Computed values

Calculations on AgPt7 [Fm-3m] with GGA-PBEsol yield a bulk modulus of 268 GPa. Calculations on AuAlGa [F-43m, no. 216] with DFT-LDA yield an elastic constant C44 of 42.33 GPa, a Poisson's ratio (Hill average) of 0.376, a longitudinal speed of sound in a polycrystal of 4.142 km/s, a transverse speed of sound in a polycrystal of 1.845 km/s and an elastic Debye temperature of 237.2 K. With GGA-PBE, we obtain for D022 vanadium trialuminide a volume of 14.7 Å³ per atom. Calculations on rock-salt SnTe [Fm-3m] with HSE yield a theoretical smallest direct gap of 0.269 eV. Experimentally, it has a band gap of 0.18 eV. With GGA-PBE, we obtain for InGa3O6 [Cm, no. 8] (+4.5% isotropic strain within the (001) plane) an energy relative to the unstrained cell of 38.87 meV/atom and a mean in-plane stress, positive in tension of 11.18 GPa. Calculations on Ba3O2Se [P-3m1, no. 164] with GGA-PBEsol yield a lowest optical phonon at the zone centre (negative if imaginary) of 41.99 cm⁻¹. Calculations on Rb2MgFe3F12 [C2/m] with PBE+U yield a formation energy of -2.97 eV per atom. With DFT-LDA, we obtain for InAlS3 [P63/mmc] (on the lattice of InAlSe3) (remark: doubtful: the gap is so narrow that the bands may be crossed or inverted) a theoretical smallest direct gap of 0.101 eV. With PBE+D3, we obtain for wurtzite GaAs [P63mc] (remark: without LO-TO splitting) a highest zone-center phonon frequency of 264 cm⁻¹. In the lab, GaAs (P63mc) shows a highest zone-centre phonon of 267 cm⁻¹ (nanostructure, Raman scattering at room temperature). With PET-OMat-S (machine-learned potential), we obtain for MnP-type MoAs [Pnma] a formation energy of -0.24 eV per atom. Calculations on BAlPSb [Pmm2, no. 25] with GGA-PBE yield a lowest optical phonon at the zone centre (negative if imaginary) of 116.7 cm⁻¹. With rev-vdW-DF2, we obtain for Mo2SeTe3 [P3m1, no. 156] (+1.2% isotropic strain within the (0001) plane) a lattice constant a of 3.517 Å, a lattice constant c of 13.71 Å, a density of 7.389 g/cm³, a mean distance to the nearest neighbour of 2.680 Å, a shortest distance from Te to its first shell of neighbours of 2.727 Å and a longest distance from Te to its first shell of neighbours of 2.738 Å. With GGA-PBE, we obtain for Mn2OS [P21/m, no. 11] (-0.8% isotropic strain within the (100) plane) a largest spin moment on one atom of 4.095 μB. Calculations on ω-zirconium with GGA-PBEsol yield a density of 6.815 g/cm³, a mean distance to the nearest neighbour of 2.952 Å, a lattice constant a of 4.974 Å, a lattice constant c of 3.112 Å and a mean distance from the Zr site to its first shell of neighbours of 3.175 Å. As measured, it has a density of 6.59 g/cm³ (ω) and a = 5.036, c = 3.109 Å (ω, 298 K, metastable, recovered from high pressure). Calculations on BaClI [F-43m, no. 216] (in the SrClI lattice) with GGA-PBEsol yield a mean distance to the nearest neighbour of 3.236 Å and a mean distance from the Ba site to its 8 nearest neighbours of 3.236 Å. Calculations on ZnPb [R-3m, no. 166] with PET-OMAD-S (machine-learned potential) (remark: doubtful: it relaxed to a cell whose proportions differ from the given one's by over 8%) yield a volume of 23.5 Å³ per atom. With GGA-PBE, we obtain for cubic lithium antimonide a shear modulus (Hill average) of 25.98 GPa, a Young's modulus (Hill average) of 61.64 GPa, an elastic constant C11 of 46.33 GPa, an elastic constant C12 of 25.97 GPa and an elastic constant C44 of 47.68 GPa. With GGA-PBE, we obtain for a sheet of Hf2N2ClBr (remark: doubtful) an ionization potential of 6.62 eV. With PBE+D3(BJ), we obtain for Mo3WSe8 [Pmm2] a longest distance from Se to its first shell of neighbours of 2.532 Å. Calculations on LiSbOS [R3m] with SevenNet-l3i5 (machine-learned potential) yield a volume of 16.5 Å³ per atom. With HSE, we obtain for Ga4PAs2Sb [Pm, no. 6] (-3.6% isotropic strain within the (001) plane) (remark: doubtful: the step to a band edge, which was taken from another method's bands, may not hold here) a theoretical smallest direct gap of 0.614 eV. Calculations on LiVP3O10H [C2, no. 5] with GGA-PBEsol yield a largest spin moment on one atom of 1.484 μB. Calculations on RuTaO4 [Cmmm, no. 65] (under 15 GPa) with GGA-PBE yield a density of states within about 0.2 eV of the Fermi level of 0.537 states/eV per atom. With WC, we obtain for GeSiO4 [Cmmm] (+3.38% shear strain between [001] and [100]) a theoretical band gap of 3.04 eV. With GGA-PBEsol, we obtain for Cu3In2AlO6 [C2/m, no. 12] a lowest optical phonon at the zone centre (negative if imaginary) of 81.03 cm⁻¹. Calculations on AuVC2O6 [R-3, no. 148] with DFT-LDA yield a density of 5.977 g/cm³, a mean distance to the nearest neighbour of 1.469 Å, a lattice constant a of 4.777 Å, a lattice constant c of 15.51 Å and a mean distance from the V site to its 6 nearest neighbours of 1.972 Å. With GGA-PBEsol, we obtain for AgInSn [P3m1] a density of 8.382 g/cm³, a mean distance to the nearest neighbour of 2.902 Å, a lattice constant a of 3.363 Å, a lattice constant c of 6.906 Å and a mean distance from the Ag site to its 6 nearest neighbours of 2.907 Å. With GGA-PBE, we obtain for half-Heusler ErPtBi a theoretical band gap of 0.00 eV. Calculations on Hf3ZrTiN5 [Imm2, no. 44] (strained +4.5% in shear between [010] and [100]) with PET-OMAD-S (machine-learned potential) yield an energy relative to the unstrained cell of 7.296 meV/atom and a shear stress of 4.691 GPa. With TPSS, we obtain for ZrGeO4 [Cmmm] a mean electron effective mass of 0.35 electron masses. Calculations on zinc metasilicate [Cm, no. 8] with MACE-MPA-0 (machine-learned potential) (remark: doubtful: it relaxed to a cell whose proportions differ from the given one's by over 8%) yield a volume of 11.1 Å³ per atom. Experiment gives ZnSiO3 (C2/c) a volume of 11.05 Å³/atom (diffraction). Calculations on MoRe6Co [P-6m2, no. 187] with SCAN yield a theoretical band gap of 0.00 eV.